Ag, Ni(Ag), 1-in-27 replacement by PET-OMat-S (machine-learned potential) => ΔE_sub 0.7 eV
Ca1 Cd1 I4 (P2/m, no. 10), sheet, 1 ML by PET-MAD-S 1.6+D3(BJ) (machine-learned potential) => heat of formation -1.5 eV atom⁻¹
Ge1 Mg1 N2 (P3m1, no. 156), (11-20) slab, 9.6 Å slab by DFT (PBEsol) => γ_surf 1.2 J m-2
2H-TaSe2 (P63/mmc), neutral Se vacancy, 24-atom cell by r2SCAN+D3(BJ) (remark: doubtful) => density of states within about 0.4 eV of the Fermi energy 0.442 states/eV per atom
Cd6 Se5 Te1 (P3m1, no. 156), Ga(Cd) (site 3 of 6), 1-in-18 replacement by r2SCAN meta-GGA (remark: doubtful: the moment doesn't fit the electron count, so bands are partly filled on this k-mesh) => calculated maximum gap around the Fermi energy 0.212 eV, calculated ε(lowest unoccupied) − ε(highest occupied) 0.000 eV
ZrNCl (R-3m), sheet, 2 layers by r2SCAN meta-GGA => electron affinity 4.7 eV
Co1 Fe1 (R-3m, no. 166), (11-20) slab, 6.3 Å slab by DFT (PBE) => work function 4.2 eV
ordered Sr0.5Ca0.5 (Pm-3m, no. 221) by DFT (PBEsol) => cell parameter a 4.495 angstrom, calculated density 2.334 g cm⁻³, ⟨dNN⟩ 3.893 angstrom, mean nearest-neighbour (NN) distance of strontium for a coordination number of 8 3.893 angstrom
rutile-type ZrO2, (001) slab, 4.9 Å slab by DFT (PBEsol) => ⟨dNN⟩ 2.002 angstrom, z_max − z_min of the slab's atomic positions 3.096 angstrom, shortest interatomic distance 1.987 angstrom
Bi1 Sb3 Se1 Te5 (Cm, no. 8) by PBE+D3(BJ) => cell parameter a 7.374 angstrom, cell parameter along the b axis 4.257 angstrom, lattice constant c 19.96 angstrom
Al1 As1, (110) slab, 4.0 Å slab by DFT-LDA => ionisation energy 5.8 eV [experiment: Al1 As1 (F-43m): ionisation energy = 6 eV]
Cd2 Mg1 S3 (Cm, no. 8) by LAK => effective mass of electrons 0.23 m_0
Ni1 Pd1 Si2 (Pmc21, no. 26) by r2SCAN meta-GGA => heat of formation -0.5 eV atom⁻¹
ordered In0.25Ga0.75Se0.75S0.25 (P3m1, no. 156), V(Se)× (site 1 of 3), supercell size: 32 atoms, reference: pure elements by PBE+D3(BJ) => defect formation enthalpy ΔHf 3.0 eV
Zr2ScN3 (Immm) by DFT (PBE) (remark: doubtful: it includes the strain energy of another functional's geometry) => alloy formation enthalpy from the Fm-3m parent compounds ZrN and ScN -34.42 meV atom⁻¹
CoAg (P4/mmm) by DFT (PBEsol) => calculated density 10.11 g cm⁻³, ⟨dNN⟩ 2.641 angstrom, mean nearest-neighbour (NN) distance of silver for a coordination number of 12 2.687 angstrom, mean nearest-neighbour (NN) distance of cobalt for a coordination number of 12 2.687 angstrom
Ge2 I1 N1 (Pmn21, no. 31), sheet, 1 ML by DFT-LDA => ionisation energy 5.4 eV
ordered Ta0.5Nb0.5P2 (Cm, no. 8), (010) slab, 9.7 Å slab by DFT (PBEsol) => γ_surf 2.1 J m-2
B20 OsSi, (001) slab, 4.7 Å slab by revPBE (remark: doubtful: it includes the strain energy of another functional's geometry) => γ_surf 2.4 J m-2
B2 GaCo, (110) slab, 16.3 Å slab by DFT (PBEsol) (remark: doubtful: it includes the strain energy of another functional's geometry) => γ_surf 1.8 J m-2
NbW2CN2 (P-6m2) by DFT (PBEsol) => cell parameter a 2.899 angstrom, lattice constant c 8.511 angstrom
Hg1 Pb1 Te2 (R3m, no. 160) by PW91 => directionally averaged hole effective mass (harmonic mean) 0.421 m_0
α-CdIn2Se4, Cl(Se), 1-in-16 replacement by mBJ => calculated maximum gap around the Fermi energy 1.724 eV, calculated ε(lowest unoccupied) − ε(highest occupied) 0.000 eV [experiment: undoped CdIn2Se4 (α, P-42m): band gap = 1.55 eV (indirect, photoconductivity)]
Pd3 Ti2 (Cmcm, no. 63), (001) slab, 4.6 Å slab by r2SCAN meta-GGA => density of states within about 0.2 eV of the Fermi energy 0.890 states/eV per atom
ordered Mg0.75Zn0.25O (R-3m, no. 166), V(O)× (next to 6 Mg), supercell size: 32 atoms, reference: pure elements by SevenNet-l3i5 (machine-learned potential) => defect formation enthalpy ΔHf 6.9 eV
In1 Sb1 Se1 Te2 (R3m, no. 160), sheet, 1 ML by DFT-LDA (remark: doubtful) => ionisation energy 5.0 eV
ordered CdS0.25Se0.5Te0.25 (P3m1, no. 156) by DFT (PBE) => calculated ε(lowest unoccupied) − ε(highest occupied) 0.017 eV
orthorhombic GeS (Pnma) by HSE06@PBE => calculated E_gap 1.6 eV [experiment: band gap = 1.56 eV (orthorhombic layered alpha-GeS, 300 K, optical absorption)]
C15 ZrV2 (Fd-3m, no. 227), H(i)×, calculated in a cell of 24 atoms by RPBE (remark: doubtful) => density of states within about 0.4 eV of the Fermi energy 1.649 states/eV per atom
Mn1 Se2 (Pa-3, no. 205), V(Mn)×, 24-atom host supercell, Mn-rich regime by DFT (PBEsol) => defect formation enthalpy ΔHf 1.1 eV
face-centered cubic Ru, (001) slab, 5.6 Å slab by DFT-LDA => density of states within about 0.2 eV of the Fermi energy 1.689 states/eV per atom
Co1 H5 Li1 Sc1 (P4/nmm, no. 129), Ti(Sc), 1-in-4 replacement by DFT (PBE) => cell parameter a 4.464 angstrom, lattice constant c 6.534 angstrom, ⟨dNN⟩ (dopant site, 8-fold coordination) 2.054 angstrom, volume change per atom -2.541 %